crystal, symmetry, system, measured, functional, remark, result
MoTiSSe3, "P3m1, #156", on the lattice of WMoSSe3, -, PBE+D3(BJ), -, computed band gap 0.00 eV
HgZnTe2, P-4m2, -1.5% uniaxial strain along [001], -, PET-OMat-S (machine-learned potential), without LO-TO splitting, top optical phonon 159 cm⁻¹
Mo3WTe8, "Imm2, #44", -, -, rev-vdW-DF2, -, longest distance from Mo to its first shell of neighbours 2.734 Å
Hf2PbSrO6, "P4/mmm, #123", -, -, optB88-vdW, -, volume 14.2 Å³ per atom
B4AlNAs4, "R3m, #160", -, -, PBEsol, -, volume 13.2 Å³ per atom
Na2CaOF2, P4/mmm, +1% biaxial strain in the (001) plane, -, PBE, -, volume 17.3 Å³ per atom
RuCuBaYO5, "P4mm, #99", +0.8% biaxial strain in the (001) plane, -, PBEsol, -, strain normal to the (001) plane -0.762 %
AlGa3P2As2, "Cm, #8", -, -, PBE, -, lattice constant a 13.18 Å; lattice constant b 3.977 Å; lattice constant c 6.886 Å; density 4.186 g/cm³; mean distance to the nearest neighbour 2.411 Å; β of the conventional cell 100.1 °
WTaC, "P3m1, #156", -, -, RPBE, -, volume 13.4 Å³ per atom
SnGeSi14, Amm2, -, -, HSE06@PBE, -, computed band gap 0.99 eV
Bi3LaO8, "Cm, #8", +1.5% biaxial strain in the (100) plane, -, vdW-DF2, -, computed smallest direct gap 1.154 eV
Sr2TiRuO6, P4/mmm, at 6 GPa, -, PBE, doubtful, spin polarisation near the Fermi level 21.17 %; largest spin moment on one atom 0.356 μB
K5PS4Cl2, "Amm2, #38", on the lattice of Ag5PS4Cl2, -, LAK, -, hole mass (harmonic mean over directions) 1.757 m_e
Ta3NbC4, Pm-3m, -, -, PBE, -, energy of formation -0.63 eV per atom
LaCo2B2, I4/mmm, +0.8% biaxial strain in the (001) plane, -, SevenNet-0 (machine-learned potential), -, volume 13.3 Å³ per atom
inverse perovskite AlSc3C, -, -, -, r2SCAN, -, Poisson's ratio (Hill average) 0.167; longitudinal speed of sound in a polycrystal 8.454 km/s; transverse speed of sound in a polycrystal 5.344 km/s; elastic Debye temperature 663.8 K
Mo2TiZrSi4, "Pmm2, #25", -, -, r2SCAN, -, lattice constant a 3.533 Å; lattice constant b 7.273 Å; lattice constant c 4.885 Å; density 5.865 g/cm³; mean distance to the nearest neighbour 2.542 Å
Sn2S3Se, "P3m1, #156", at 4 GPa, -, MACE-MPA-0+D3(BJ) (machine-learned potential), -, volume 21.1 Å³ per atom
AlScY2O6, "P-6m2, #187", -0.5% biaxial strain in the (0001) plane, -, PBEsol, without LO-TO splitting, top optical phonon 817 cm⁻¹
Al5In2As5Sb2, "R3m, #160", -, -, PET-OMat-S (machine-learned potential), -, bulk modulus 56 GPa
rock-salt InP, Fm-3m, -, -, r2SCAN, -, density of states within about 0.2 eV of the Fermi level 0.504 states/eV per atom; mean Fermi velocity 6.875 10⁵ m/s
V2PBr, "Amm2, #38", at 5 GPa, -, PBE, -, density of states within about 0.4 eV of the Fermi level 0.802 states/eV per atom
ZrZn4P2Sb2, "P4/mmm, #123", on the lattice of Zn4ZrP2As2, -, PBEsol, -, mean distance to the nearest neighbour 2.438 Å; mean distance from the Sb site to its first shell of neighbours 2.720 Å
Nb2TiHfN4, "P2/m, #10", +1.5% biaxial strain in the (001) plane, -, rev-vdW-DF2, -, density of states within about 0.2 eV of the Fermi level 0.415 states/eV per atom
Sn2BaS3, "Cmcm, #63", -, -, PBEsol, -, energy of formation -0.60 eV per atom
cubic Cs3Sb, "Fm-3m, #225", -, band gap = 1.6 eV (DO3), HSE06, -, computed band gap 1.24 eV
B3 AlSb, -, on the lattice of GaSb, "unstrained AlSb (F-43m): Poisson's ratio = 0.268 (isotropic average of measured elastic constants), longitudinal speed of sound = 4.85 km/s (298 K), transverse speed of sound = 2.84 km/s, Debye temperature = 292 K (referred to 0 K)", PBE+D3(BJ), -, Poisson's ratio (Hill average) 0.278; longitudinal speed of sound in a polycrystal 4.728 km/s; transverse speed of sound in a polycrystal 2.624 km/s; elastic Debye temperature 283.9 K
SnGaC2, "R-3m, #166", at 7.5 GPa, -, PBEsol, -, density of states within about 0.2 eV of the Fermi level 0.452 states/eV per atom; mean Fermi velocity 6.434 10⁵ m/s
Ti2SrBaO6, "Fm-3m, #225", -, -, PBEsol, -, energy of formation -3.24 eV per atom
LiZn4PBi2, "P4/mmm, #123", -, -, PBEsol, -, volume 26.5 Å³ per atom
Pb2GeSi5, "Cm, #8", -3% uniaxial strain along [010], -, r2SCAN+rVV10, -, density of states within about 0.2 eV of the Fermi level 0.075 states/eV per atom
TiCr2NbO8, Cmmm, -, -, LDA, -, density of states within about 0.4 eV of the Fermi level 0.304 states/eV per atom; spin polarisation near the Fermi level 97.05 %; largest spin moment on one atom 2.344 μB